{"compound": "SrAl2HfO6", "space_group": "P4/mmm", "method": "DFT (PBE)", "cell volume per atom [Å³ per atom]": 10.3}
{"compound": "Ba4CrO6", "space_group": "R-3c", "method": "PBE+U", "cell volume per atom [Å³ per atom]": 17.6}
{"compound": "MgB2I8", "space_group": "P-3m1", "method": "PBE+D3(BJ)", "cell volume per atom [Å³ per atom]": 39.2}
{"compound": "GaAlP2", "space_group": "P3m1", "method": "GFN1-xTB (tight binding)", "cell volume per atom [Å³ per atom]": 21.9}
{"compound": "ZrSnTe4", "space_group": "P3m1", "system": "+0.8% (0001) biaxial strain", "method": "PBE+D3(BJ)", "cell volume per atom [Å³ per atom]": 30.6}
{"compound": "RuTa3O8", "space_group": "Cm", "system": "at 6 gigapascals", "method": "r2SCAN meta-GGA", "cell volume per atom [Å³ per atom]": 12.6}
{"compound": "δ2-MoN", "method": "DFT (PBEsol)", "cell volume per atom [Å³ per atom]": 9.8, "expt.": "MoN (P63mc): volume = 10.01 Å³/atom (diffraction)"}
{"compound": "Ge8S3Se5", "space_group": "C2/m", "method": "PW91", "cell volume per atom [Å³ per atom]": 22.4}